Simulation summary

[PBEsol] Ag3Cu3Sn2 (Pm), -3% biaxial strain in the (001) plane: density of states within about 0.2 eV of the Fermi level = 0.269 states/eV per atom, energy relative to the unstrained cell = 13.09 meV/atom, mean in-plane stress, positive in tension = -3.374 GPa
[PBE] tetragonal Al4CuRu (P4/mmm, #123), +2.25% shear strain between [100] and [001]: density of states within about 0.2 eV of the Fermi level = 0.344 states/eV per atom
[revPBE] SnGe3 (P-4m2): density of states within about 0.2 eV of the Fermi level = 0.067 states/eV per atom
[LDA] hexagonal MoTiN2 (P-6m2, #187): density of states within about 0.2 eV of the Fermi level = 0.472 states/eV per atom
[r2SCAN] cubic WNb (Pm-3m, #221): density of states within about 0.2 eV of the Fermi level = 0.608 states/eV per atom, mean Fermi velocity = 7.900 10⁵ m/s, shear modulus (Hill average) = 72.69 GPa, Young's modulus (Hill average) = 198.2 GPa, energy relative to the Cmmm structure = 5.27 meV/atom
[rSCAN] orthorhombic TaTiSi4 (F222, #22): density of states within about 0.2 eV of the Fermi level = 0.241 states/eV per atom
[rev-vdW-DF2] Re2SeTe3 (P3m1), on the lattice of W2SeTe3: density of states within about 0.2 eV of the Fermi level = 1.003 states/eV per atom, spin polarisation near the Fermi level = 10.87 %, largest spin moment on one atom = 0.439 μB
[r²SCAN+rVV10] K2AgTiF6 (Fm-3m) (remark: doubtful: the average over energy may be far from the value at the Fermi level itself, and can even change the other way): density of states within about 0.2 eV of the Fermi level = 1.017 states/eV per atom
[SCAN] Pd2Ag3 (P4/mmm): density of states within about 0.2 eV of the Fermi level = 0.265 states/eV per atom
[RPBE] tetragonal PdIr2 (I4/mmm, #139), -3% uniaxial strain along [001]: density of states within about 0.2 eV of the Fermi level = 1.254 states/eV per atom
[PBE] rhombohedral CdPbTe2 (R-3m, #166), -0.75% biaxial strain in the (0001) plane (remark: doubtful): density of states within about 0.2 eV of the Fermi level = 0.116 states/eV per atom
[LDA] B2 AlTi: density of states within about 0.2 eV of the Fermi level = 1.162 states/eV per atom, mean Fermi velocity = 2.706 10⁵ m/s, Drude plasma energy (mean over directions) = 4.305 eV, resistivity times mean free path, ρλ (mean over directions) = 8.252 10⁻¹⁶ Ω m²
[r2SCAN] C54 TiSi2, +3% biaxial strain in the (010) plane: density of states within about 0.2 eV of the Fermi level = 0.366 states/eV per atom, energy relative to the unstrained cell = 33.64 meV/atom, mean in-plane stress, positive in tension = 11.89 GPa
[PBEsol] Hf2WMoN4 (P4mm): density of states within about 0.2 eV of the Fermi level = 0.538 states/eV per atom
[PBE] Hf3CN2 (P-3m1), -1.6% biaxial strain in the (0001) plane: density of states within about 0.2 eV of the Fermi level = 0.266 states/eV per atom, energy relative to the unstrained cell = 10.82 meV/atom, mean in-plane stress, positive in tension = -8.739 GPa
[AM05] rhombohedral VNb2HfC4 (R3m, #160): density of states within about 0.2 eV of the Fermi level = 0.412 states/eV per atom
[optB86b-vdW] monoclinic NiPdGeSi (Pm, #6), +0.8% uniaxial strain along [100]: density of states within about 0.2 eV of the Fermi level = 0.298 states/eV per atom
[PBE] orthorhombic CoPd5GeSi2 (Amm2, #38): density of states within about 0.2 eV of the Fermi level = 0.460 states/eV per atom
[PBEsol] tetragonal InAgPt2 (P4/mmm, #123): density of states within about 0.2 eV of the Fermi level = 0.249 states/eV per atom, mean Fermi velocity = 5.945 10⁵ m/s, shear modulus (Hill average) = 63.80 GPa, Young's modulus (Hill average) = 171.8 GPa, elastic constant C11 = 245.4 GPa, elastic constant C12 = 146.9 GPa
[LDA] CuGaSe2 (Pmn21), +2% biaxial strain in the (100) plane, other dimensions held: density of states within about 0.2 eV of the Fermi level = 0.063 states/eV per atom, energy relative to the unstrained cell = 8.603 meV/atom, mean in-plane stress, positive in tension = 3.155 GPa
[LDA] bcc Fe (Im-3m): density of states within about 0.2 eV of the Fermi level = 0.948 states/eV per atom, mean Fermi velocity = 4.280 10⁵ m/s, spin polarisation near the Fermi level = 40.02 %, largest spin moment on one atom = 2.052 μB [lab value: ordered moment = 2.2 μB (for Fe, polarized neutron diffraction)]
[vdW-DF-C09] orthorhombic WOS (Cmmm, #65): density of states within about 0.2 eV of the Fermi level = 0.403 states/eV per atom
[PBEsol] RuSi2 (Fm-3m): density of states within about 0.2 eV of the Fermi level = 0.747 states/eV per atom, mean Fermi velocity = 5.576 10⁵ m/s
[PBEsol] tetragonal NiTi2 (I4/mcm, #140), on the lattice of Zr2Ni: density of states within about 0.2 eV of the Fermi level = 2.088 states/eV per atom
[r2SCAN] trigonal Hg2PI (P3m1, #156): density of states within about 0.2 eV of the Fermi level = 0.038 states/eV per atom
[PBE] rhombohedral Hf5CN4 (R-3m, #166): density of states within about 0.2 eV of the Fermi level = 0.291 states/eV per atom
[PBEsol] tetragonal Mo2B, +1% biaxial strain in the (001) plane: density of states within about 0.2 eV of the Fermi level = 0.729 states/eV per atom, energy relative to the unstrained cell = 3.733 meV/atom, mean in-plane stress, positive in tension = 5.135 GPa
[WC] monoclinic MoNbS4 (P2/m, #10): density of states within about 0.2 eV of the Fermi level = 0.508 states/eV per atom
[vdW-DF-C09] B2 AgZn: density of states within about 0.2 eV of the Fermi level = 0.236 states/eV per atom, mean Fermi velocity = 14.38 10⁵ m/s, shear modulus (Hill average) = 32.98 GPa, Young's modulus (Hill average) = 91.03 GPa, elastic constant C11 = 133.8 GPa, Poisson's ratio (Hill average) = 0.380 [lab value: C11 = 101.9 GPa (ultrasonic pulse-echo data of Matsuo 1980)]
[PBE+D3(BJ)] orthorhombic AlB3As4 (Imm2, #44) (remark: doubtful): density of states within about 0.2 eV of the Fermi level = 0.064 states/eV per atom
[PBE] rhombohedral Bi2Zn4Na (R-3m, #166): density of states within about 0.2 eV of the Fermi level = 0.289 states/eV per atom
[LDA] HfTaS2Se2 (Pm), +3% biaxial strain in the (100) plane: density of states within about 0.2 eV of the Fermi level = 0.413 states/eV per atom